Calculated properties

Q: What does r2SCAN+rVV10 give for Ag1 In5 Te8 (P-42m)?
A: The heat of formation is -0.4 eV atom⁻¹.
Experiment gives it a formation enthalpy of -507.1 kJ/mol (powder, 298 K, solid-state EMF at 420-489 K).

Task: estimate the r²SCAN result for ScAlSi (Cmcm).
Answer: shear modulus 73 GPa and Young's modulus (Y) 177 GPa

Task: estimate the r2SCAN+rVV10 result for Cr1 In24 S36 Si11 (P1) (remark: the magnetic order is undecided).
Answer: net spin moment 0.1 Bohr magnetons per atom

Q: What does DD-RSH-CAM with spin-orbit coupling give for Hg1 Rb6 Se4 (P63mc)?
A: The calculated band gap Eg is 3.1 eV.

Task: estimate the DD-r2SCANH result for AlSiCN (P3m1).
Answer: lowest direct band-to-band transition energy minus band gap in DD-r2SCANH 0.99 eV

Task: estimate the r2SCAN+D4 result for As1 Se1 (Pbcn).
Answer: net spin moment 0.0 Bohr magnetons per atom

Task: estimate the r2SCAN+rVV10 result for LiAlTe2 (I-42d).
Answer: elongation of the equilibrium morphology 1.12, flatness of the crystal's equilibrium form 1, largest {hkl} Wulff area fraction 39 %, average surface energy γ_avg of the Wulff particle 0.50 J m⁻², energy of formation for a particle 5 nanometres in size -0.707 eV atom⁻¹ and Wadell sphericity of the Wulff polyhedron 0.93

Task: estimate the r²SCAN result for Cd3IrO6 (R-3).
Answer: calculated smallest direct band-gap energy Eg,dir 0.74 eV

Task: estimate the r²SCAN result for foordite SnNb2O6.
Answer: ρ 5.67 g/cc, signed distance to the hull of all other phases (positive above) -31 meV per atom and cohesive energy 6.25 eV atom⁻¹

Task: estimate the r2SCAN+rVV10 result for Mo1 S5 Se1 Ta2 (Cm).
Answer: heat of formation -1.1 eV atom⁻¹

Q: What does r²SCAN give for a neutral zinc vacancy defect in N2 W1 Zn1 (P63/mmc)?
A: The ΔM_tot per vacancy is 0.00 Bohr magnetons.

Q: What does HSE06 give for S2 Sc2 Se1 (Immm)?
A: The heat of formation is -2.1 eV atom⁻¹.

Task: estimate the r²SCAN result for Hf20Ir11 (Amm2) (no spin).
Answer: heat of formation -0.8 eV atom⁻¹

Q: What does HSE06+D3 give for Bi2 In4 S9 (P21/m)?
A: The calculated smallest direct band-gap energy Eg,dir is 2.62 eV, the calculated band gap including spin-orbit coupling is 2.24 eV, the ρ is 5.76 g/cc and the signed distance to the hull of all other phases (positive above) is 0 meV per atom.

Q: What does r²SCAN give for a (011) slab of Al1 Fe1 Tm1 (Amm2)?
A: The E_surf is 1.4 J m⁻².

Q: What does r2SCAN+rVV10 give for Mg5Te4S (I-4)?
A: The ρ is 3.57 g/cc and the cohesive energy is 3.35 eV atom⁻¹.

Task: estimate the r²SCAN result for Cr2 Mo1 (Fd-3m).
Answer: net spin moment 0.0 Bohr magnetons per atom

Q: What does r²SCAN give for a (211) slab of CsCl-type IrAl?
A: The work function Φ is 4.9 eV.

Task: estimate the r²SCAN result for rock salt TiC (Fm-3m) (non-spin-polarized).
Answer: heat of formation -1.0 eV atom⁻¹
In experiments on TiC (NaCl type, Fm-3m), the formation enthalpy is -185 kJ/mol (298 K).

Task: estimate the r²SCAN result for Zr12Al12C4S (F-43m) (no spin).
Answer: ρ 5.13 g/cc, cohesive energy 5.65 eV atom⁻¹ and electronic DOS g(EF) 0.705 per eV per atom

Task: estimate the r²SCAN result for a (100) slab of Ba1 C2 N2 S2 (C2/c).
Answer: CBM depth below vacuum (semi-local functional) 2.46 eV and ionization potential (semilocal DFT) 6.84 eV

Q: What does r2SCAN+U give for a (10-14) slab of Cr1 F3 (R-3c)?
A: The E_surf is 1.0 J m⁻².

Q: What does derived from HSE06, and from the study of doping limits (r2SCAN+rVV10, against HSE06's band edges) give for Al1 In2 N3 (Cmc21)?
A: The separation of the n-type and p-type Fermi-level pinning energies is 3.66 eV.

Q: What does r²SCAN give for Ba1 Mg2 Zn3 (Cmcm)?
A: The net spin moment is 0.0 Bohr magnetons per atom.

Q: What does r²SCAN give for Co4 Sc1 Zn8 (I4/mmm)?
A: The heat of formation is -0.1 eV atom⁻¹.

Task: estimate the HSE06 result for As4 Be1 Cd1 Si2 (I-4).
Answer: calculated smallest direct band-gap energy Eg,dir 1.84 eV and calculated band gap including spin-orbit coupling 1.69 eV

Q: What does r²SCAN give for Ba1 Ga2 O8 Si2 (C2/c)?
A: The cell volume per atom is 15 A^3/atom.
Experimentally, Ba1 Ga2 O8 Si2 (C2/c) has a volume of 14.71 Å³/atom (diffraction).

Task: estimate the r2SCAN+rVV10 result for As1 K2 (R-3m).
Answer: shear modulus 10 GPa and Young's modulus (Y) 27 GPa

Q: What does PBEsol give for Zr3AlC2 MAX phase (P63/mmc)?
A: The incompressibility is 152 GPa.

Q: What does r2SCAN+U give for Ba1 O16 V8 (P-1)?
A: The incompressibility is 143 GPa.

Task: estimate the r2SCAN+U result for kutnahorite (CaMn(CO3)2).
Answer: elongation of the equilibrium morphology 1, flatness of the crystal's equilibrium form 1.323, largest {hkl} Wulff area fraction 80 %, average surface energy γ_avg of the Wulff particle 0.54 J m⁻², energy of formation for a particle 5 nanometres in size -2.136 eV atom⁻¹ and Wadell sphericity of the Wulff polyhedron 0.86

Task: estimate the HSE06 result for Lu3 O7 Sb1 (Cmcm).
Answer: HSE06 Fermi surface complexity factor for electrons 1, HSE06 electron effective mass along the lightest direction 0.43 m0, HSE06 conduction-band effective mass in the heavy-mass direction 0.45 m0, minimum vertical separation between the two lowest conduction bands near the CBM (HSE06) 1.83 eV, assured Fermi surface complexity factor for electrons from HSE06 1 and assured conduction-band density of states effective mass at the HSE06 level 0.43 m0